Calculated properties

## CrMnO4 [P21/m], -0.8% uniaxial strain along [001]
DFT-PBEsol results
cell volume per atom: 10.1 Å³ per atom
measured: unstrained CrMnO4 (Cmcm): volume = 12.84 Å³/atom (298 K, diffraction)

## orthorhombic TiW2NbSi4 [Pmm2], +2.4% uniaxial strain along [100]
DFT-PBE results
D(E) averaged from about 0.2 eV below to about 0.2 eV above EF: 0.512 states/eV per atom
elastic strain energy: 3.313 meV atom⁻¹
uniaxial stress (tension positive): 2.712 GPa

## orthorhombic InBAl2Sb4 [Pmm2]
PET-OMAD-S (machine-learned potential) results
cell volume per atom: 27.0 Å³ per atom

## hexagonal TaWS4 [P-6m2]
PBE+D3(BJ) results
unit-cell parameter a: 3.228 Å
c: 12.03 Å
theoretical density: 7.542 g cm⁻³
avg. NN distance rNN: 2.437 Å

## rhombohedral GeSb2Te4 [R3m]
r2SCAN+rVV10 results
calculated minimum direct band gap: 0.181 eV

## Ag2SnCl6 [Fm-3m]
DFT-PBEsol results
calculated minimum direct band gap: 1.500 eV

## rutile WO2
LDA (VWN) results
D(E) averaged from about 0.2 eV below to about 0.2 eV above EF: 0.310 states/eV per atom

## glaserite K3NaS2O8, at 5 GPa
DFT-PBE results
cell volume per atom: 13.6 Å³ per atom
measured: K3NaS2O8 (P-3m1) at ambient pressure: volume = 14.59 Å³/atom (diffraction)

## CuAu-ordered InGaSb2
optB88-vdW results
Voigt–Reuss–Hill shear modulus: 21.06 GPa
Young's modulus E in the Hill approximation: 53.89 GPa
elastic constant C11: 70.96 GPa
elastic constant C12: 20.16 GPa
elastic constant C13: 30.77 GPa
elastic constant C33: 61.54 GPa

## antifluorite Li2Te [Fm-3m], +2.25% uniaxial strain along [001]
rSCAN results
cell volume per atom: 23.5 Å³ per atom
measured: unstrained Li2Te (Fm-3m): volume = 22.93 Å³/atom (diffraction)

## rhombohedral Sn2Ge7Si [R3m]
DFT-PBE results
remark: without LO-TO splitting
highest optical phonon frequency at Γ: 361 cm⁻¹

## Heusler Ni2CuSn
rSCAN results
cell volume per atom: 12.9 Å³ per atom
measured: volume = 13.05 Å³/atom (diffraction)

## monoclinic Li2CuO2 [C2/c], -1.5% uniaxial strain along [100], other dimensions held
SCAN results
D(E) averaged from about 0.2 eV below to about 0.2 eV above EF: 0.431 states/eV per atom

## rhombohedral Au2Cl3 [R-3c]
PBE+D3 results
D(E) averaged from about 0.2 eV below to about 0.2 eV above EF: 0.862 states/eV per atom

## w-BN [P6_3mc], -1% uniaxial strain along [1-100]
DFT (LDA) results
average Poisson strain: 0.100 %

## ilmenite-type LiTaO3 [R-3], +3.6% shear strain between [11-20] and [0001]
DFT-PBE results
calculated minimum direct band gap: 4.537 eV
measured: unstrained LiTaO3 (R3c): smallest direct gap = 4.9 eV (298 K)